GGA-PBEsol gives Ga4PBi2Sb [I-42m] (+3% uniaxial strain along [001]) a lattice constant a of 5.975 Å, a lattice constant c of 12.48 Å, a density of 6.333 g/cm³, a mean distance to the nearest neighbour of 2.519 Å, a shortest distance from P to its first shell of neighbours of 2.407 Å and a longest distance from P to its first shell of neighbours of 2.407 Å.
GGA-PBE predicts that ordered GaAs0.6Sb0.4 [R3m] (at 2 GPa) has a lattice constant a of 4.151 Å, a lattice constant c of 50.89 Å, a density of 5.358 g/cm³, a mean distance to the nearest neighbour of 2.499 Å, a shortest distance from As to its first shell of neighbours of 2.457 Å and a longest distance from As to its first shell of neighbours of 2.517 Å.
GGA-PBE predicts that ordered Sn0.2Si0.8C [P3m1] has a lattice constant a of 3.197 Å, a lattice constant c of 13.15 Å, a density of 4.152 g/cm³, a mean distance to the nearest neighbour of 1.912 Å, a shortest distance from Sn to its first shell of neighbours of 2.066 Å and a longest distance from Sn to its first shell of neighbours of 2.209 Å.
GGA-PBE gives Fe4Pt3Pd [Cmmm] (+0.5% biaxial strain in the (010) plane) a lattice constant a of 5.473 Å, a lattice constant b of 10.85 Å, a lattice constant c of 3.784 Å, a density of 13.52 g/cm³, a mean distance to the nearest neighbour of 2.699 Å and a shortest distance from Pd to its first shell of neighbours of 2.706 Å.
GGA-PBE predicts that TaSbO5 [Cmcm] (at 1.5 GPa) has a lattice constant a of 7.491 Å, a lattice constant b of 9.204 Å, a lattice constant c of 7.487 Å, a density of 4.924 g/cm³, a mean distance to the nearest neighbour of 1.900 Å and a shortest distance from Sb to its first shell of neighbours of 1.882 Å.
GGA-PBEsol gives Ga (gallium) [Cmce] (-1.5% biaxial strain in the (001) plane) a lattice constant a of 4.431 Å, a lattice constant b of 7.532 Å, a lattice constant c of 4.563 Å, a density of 6.082 g/cm³, a mean distance to the nearest neighbour of 2.472 Å and a shortest distance from Ga to its first shell of neighbours of 2.472 Å. In the lab, Ga (Cmce) shows a = 4.511, b = 7.645, c = 4.517 Å (diffraction, on the paper's own axes). In the lab, unstrained Ga (alpha (A11), Cmce) shows a density of 5.91 g/cm³.
LDA gives CrN (chromium nitride) [I4/mmm] (+2.4% biaxial strain in the (001) plane) a lattice constant a of 2.912 Å, a lattice constant c of 3.979 Å, a density of 6.496 g/cm³, a mean distance to the nearest neighbour of 1.990 Å, a shortest distance from N to its first shell of neighbours of 1.990 Å and a longest distance from N to its first shell of neighbours of 2.059 Å. Experimentally, unstrained CrN (fcc, Fm-3m) has a density of 6.14 g/cm³.
GGA-PBEsol predicts that InY2AlN4 [P3m1] (+1% biaxial strain in the (0001) plane) has a lattice constant a of 3.633 Å, a lattice constant c of 10.83 Å, a density of 5.041 g/cm³, a mean distance to the nearest neighbour of 2.089 Å, a shortest distance from In to its first shell of neighbours of 2.172 Å and a longest distance from In to its first shell of neighbours of 2.183 Å.
PBE+U gives Ag2MnOF4 [Cmcm] a lattice constant a of 4.306 Å, a lattice constant b of 11.27 Å and a lattice constant c of 10.73 Å.
GGA-PBE gives HT-clinoenstatite magnesium metasilicate (-2% uniaxial strain along [001]) a lattice constant a of 10.20 Å, a lattice constant b of 8.927 Å, a lattice constant c of 5.278 Å, a density of 2.997 g/cm³, a mean distance to the nearest neighbour of 1.716 Å and a shortest distance from Si to its first shell of neighbours of 1.614 Å. Experimentally, unstrained MgSiO3 (pyroxene) has a density of 3.21 g/cm³ (298 K, magnesium end-member).
PBE+D3(BJ) predicts that ordered InTe0.5Se0.5 [Cm] (-3.6% biaxial strain in the (001) plane) has a lattice constant a of 20.90 Å, a lattice constant b of 4.034 Å, a lattice constant c of 9.065 Å, a density of 5.862 g/cm³, a mean distance to the nearest neighbour of 2.700 Å and a shortest distance from In to its first shell of neighbours of 2.643 Å.
GGA-PBE predicts that ordered PbS0.5Se0.5 [Pmm2] (+0.5% uniaxial strain along [010]) has a lattice constant a of 4.320 Å, a lattice constant b of 6.145 Å, a lattice constant c of 4.354 Å, a density of 7.549 g/cm³, a mean distance to the nearest neighbour of 2.979 Å and a shortest distance from S to its first shell of neighbours of 2.920 Å.
r²SCAN predicts that a freestanding sheet of HfSeTe has a lattice constant a of 3.885 Å, a mean distance to the nearest neighbour of 2.743 Å and a height between the outermost atoms of 3.269 Å.
GGA-PBE gives Os2B3C [Pmn2_1] a lattice constant a of 2.846 Å, a lattice constant b of 8.336 Å, a lattice constant c of 4.618 Å, a density of 12.88 g/cm³, a mean distance to the nearest neighbour of 1.876 Å and a shortest distance from B to its first shell of neighbours of 1.677 Å.
GGA-PBE gives HfZrTi2Si8 [Cm] (at 2 GPa) a lattice constant a of 7.205 Å, a lattice constant b of 7.215 Å, a lattice constant c of 7.268 Å, a density of 5.355 g/cm³, a mean distance to the nearest neighbour of 2.528 Å and a shortest distance from Zr to its first shell of neighbours of 2.674 Å.
GGA-PBE gives TlInAsBr [Fmmm] (-1.5% biaxial strain in the (001) plane) a lattice constant a of 7.144 Å, a lattice constant b of 11.06 Å, a lattice constant c of 12.46 Å, a density of 6.395 g/cm³, a mean distance to the nearest neighbour of 2.893 Å and a shortest distance from In to its first shell of neighbours of 2.672 Å.